Computed values

Crystal	Symmetry	Functional	Result	lab value
Ba2(NO3)(OH)3	P-62m	r2SCAN	formation energy -1.67 eV/atom	-
RuAsP	P21/c, #14	r²SCAN+rVV10	density 7.36 g/cm³; energy above competing phases 11 meV/atom; cohesive energy 5.01 eV/atom	RuAsP (loellingite, Pnnm): density 7.41 g/cm³ (298 K)
NiSiP4	P2/m, #10	r2SCAN	volume 15.0 Å³/atom	-
Ca2AcAsO6	R3, #146	PBEsol	net magnetic moment 0.00 μB/atom	-
AlOI	Pmmn, #59	r²SCAN+rVV10	formation energy -2.00 eV/atom	-
β-BeO	-	r2SCAN	rise of pressure for each kelvin at fixed volume and 300 K by r2SCAN 2.79 MPa/K	-
CsICl	I4/mmm, #139	r²SCAN+rVV10	density 3.74 g/cm³; energy above competing phases 16 meV/atom; cohesive energy 2.73 eV/atom	-
SnAs	Pm-3m, #221	r2SCAN	volume 22.6 Å³/atom	-
BaCO3	R3m	HSE06	computed band gap 6.42 eV	-
Dy2Pd4InBi	P4/mmm, #123	r2SCAN	volume 19.8 Å³/atom	-
LaWN3	Pna21, #33	HSE06	computed least direct gap 1.46 eV	LaWN3 (R3c): smallest direct gap 2.2 eV (powder)
Li5AuN2	C2/m	HSE06	computed least direct gap 1.78 eV	-
Yb2Bi	P63/mmc, #194	r2SCAN	net magnetic moment 0.00 μB/atom	-
ordered Mg0.2Hg0.4Cd0.4Te	I-4m2, #119	r2SCAN	electronic permittivity 8.89; lowest optical vibration at Γ 18 cm⁻¹; highest vibration at Γ, with the longitudinal shift 275 cm⁻¹	-
CeCd2O2F4	P-3m1, #164	r²SCAN+rVV10	volume 13.0 Å³/atom	-
BeHCl	I212121	r2SCAN	formation energy -0.84 eV/atom	-